{"compound": "Bi1 N1 Zr2", "space_group": "P63/mmc", "method": "DFT (r2SCAN)", "calculated energy band gap [eV]": 0.0}
{"compound": "α-stannous telluride", "method": "hybrid DFT (HSE06)", "calculated energy band gap [eV]": 0.3, "expt.": "SnTe (Fm-3m): band gap = 0.2 eV"}